Cs4Mg3Cl10 in I4/mmm / r2SCAN+rVV10 / density 3.38 g/cm³ / energy above competing phases 7 meV/atom / cohesive energy 3.62 eV/atom
ThIr2Si2 in I4/mmm / r2SCAN meta-GGA / density 13.03 g/cm³ / energy above competing phases 37 meV/atom / cohesive energy 7.03 eV/atom / states at Fermi level 0.35 per eV per atom
Ni4Ir in I4/m / r2SCAN meta-GGA / mean energy of a set of vacancies 1.61 eV
LiTlCdSe3 in Cm / G₀W₀@r2SCAN (with r2SCAN's spin-orbit coupling added) / computed least direct gap by G0W0 with spin-orbit coupling 1.59 eV / computed excess of the least direct gap over the band gap by G0W0 with spin-orbit coupling 0.00 eV
Cd2Pb2Sb3 in C2/m / r2SCAN+rVV10 / density 7.98 g/cm³ / energy above competing phases 21 meV/atom / cohesive energy 2.52 eV/atom
Cu16CoIn7O32 in P1 / r2SCAN+U / shear modulus 68 GPa / Young's modulus 180 GPa
Hf5ZrN6 in C2/m, dilute Os solute / r2SCAN meta-GGA / heat of solution of Os on Zr's site 3.73 eV / heat of solution of Os on Zr's site at saturation 3.73 eV / change of volume by one atom of Os on Zr's site -3.7 Å³
ThSbTe in P4/nmm / r2SCAN+rVV10 / bulk modulus 76 GPa
Sb4Te5Se in Cm, (010) facet / r2SCAN+rVV10 / surface energy 0.50 J/m²
Zr5Ge3 in P63/mcm, (11-22) facet / DFT (PBEsol) / work function 3.73 eV
zinc-blende ZnS in F-43m / HSE06 hybrid DFT / computed band gap 3.37 eV [experiment: band gap = 3.6 eV (sphalerite)]
LiAlSe2 (lithium aluminum diselenide) in Pna21, atoms: as cut / G₀W₀@r2SCAN / computed band gap by G0W0 5.06 eV [experiment: band gap = 3.6 eV (powder, optical band gap)]